Simulation summary

Task: estimate the MACE-MPA-0 (machine-learned potential) result for Ni3Fe (C2/m).
Answer: V/N 11.2 Å³/atom
Experiment gives Ni3Fe (Pm-3m) a volume of 11.14 Å³/atom (diffraction).